First-principles data

tetragonal LiBa2PtO6 (P4/mmm, tetragonal) / GGA-PBEsol / cell volume per atom 13 A^3/atom
trigonal Al2B6N5P3 (P3m1, trigonal) / r²SCAN / cell volume per atom 9 A^3/atom
tetragonal ordered In0.8Ga0.2P (I-4, tetragonal) / r2SCAN0 / calculated E_gap 2.5 eV; vs lab value: In0.8Ga0.2P (alloy, F-43m): band gap = 1.54 eV (single crystal, 300 K, direct, absorption)
monoclinic KCuZnO2 (C2/m, monoclinic) / GGA-PBEsol / N(E) within ~0.2 eV of E_F 0.167 states/eV per atom
tetragonal EuSnSeTe (I-4m2, tetragonal) / MACE-MPA-0 (machine-learned potential) / cell volume per atom 32 A^3/atom
monoclinic Ag2CdSiS2Se2 (C2, monoclinic) / mBJ / calculated E_g^dir 1.908 eV
CrSn (P213) / GGA-PBEsol (remark: not the ground state) / net magnetization 0.9 Bohr magnetons per atom
monoclinic Ti6C5N (C2/m, monoclinic) / GGA-PBEsol / ΔE_f -1.1 eV atom⁻¹
orthorhombic Ni3Cu2Ga (Cmmm, orthorhombic) / MACE-MPA-0 (machine-learned potential) / bulk modulus 160 GPa
orthorhombic TaIr (Pnma, orthorhombic) / HSE (remark: doubtful: it relaxed to a cell whose proportions differ from the given one's by over 8%) / ΔE_f -0.8 eV atom⁻¹
tetragonal lithium aluminum selenide (I-42d, tetragonal) / r²SCAN / cell volume per atom 23 A^3/atom
rhombohedral SnReF6 (R-3, rhombohedral), lattice parameters set to PbReF6 values / vdW-DF / m_e* 2.06 m_e
Mn2Cd5Ga (Pbam) / HSE / net magnetization 1.1 Bohr magnetons per atom
tetragonal TiNi2Pt (P4/mmm, tetragonal), (001) in-plane biaxial strain of -3% / PET-MAD-S 1.6 (machine-learned potential) / cell volume per atom 12 A^3/atom
monoclinic sulfur (P2_1/c, monoclinic), at 1.5 GPa / MACE-MPA-0+D3(BJ) (machine-learned potential) / cell volume per atom 24 A^3/atom; vs lab value: S (Fddd) at ambient pressure: volume = 25.76 Å³/atom (298 K, diffraction)
monoclinic W3Hf2Ta3C8 (P2/m, monoclinic) / HSE (remark: doubtful: it includes the strain energy of another functional's geometry) / ΔE_f -0.5 eV atom⁻¹
tetragonal SrPt2P2 (I4/mmm, tetragonal) / WC / N(E) within ~0.2 eV of E_F 0.388 states/eV per atom
trigonal VPt2SSe5 (P3m1, trigonal) / BEEF-vdW (remark: doubtful: it relaxed to a cell whose proportions differ from the given one's by over 8%) / net magnetization 0.1 Bohr magnetons per atom
tetragonal YAlO2S (P4mm, tetragonal), ε_biax = -3.6% in the (001) plane, all other strains zero / HSE / calculated E_gap 4.8 eV
rhombohedral CoPd3 (R-3m, rhombohedral), at 10 GPa / GGA-PBEsol (remark: doubtful) / spin-orbit-induced magnetic anisotropy energy (positive for an easy axis) 0.188 meV atom⁻¹ / magnetocrystalline anisotropy energy per unit volume (positive values favor an easy axis) 2.293 MJ/m³; vs lab value: Co0.25Pd0.75 (alloy, Fm-3m): magnetic anisotropy constant = 0.07 MJ/m³ (perpendicular film anisotropy Ku = MsHk/2, 50 nm sputtered film on MgO seed, nominal composition, approximate)
rhombohedral Pb2CdSnS4 (R-3m, rhombohedral) / optB86b-vdW (remark: doubtful: it includes the strain energy of another functional's geometry) / ΔE_f -0.6 eV atom⁻¹
monoclinic Mg2SnGeO6 (C2/m, monoclinic) / RPA@r2SCAN / ΔE_f -2.3 eV atom⁻¹
hexagonal Be2Hf (P6/mmm, hexagonal), +2.25% uniaxial deformation along [11-20], cell otherwise fixed / PET-MAD-S 1.6 (machine-learned potential) / lowest zone-centre optic mode frequency (negative when imaginary) 373.9 cm^-1
Sr4TiGeO8 (Cmmm) / MACE-MPA-0 (machine-learned potential) / lowest zone-centre optic mode frequency (negative when imaginary) 104.0 cm^-1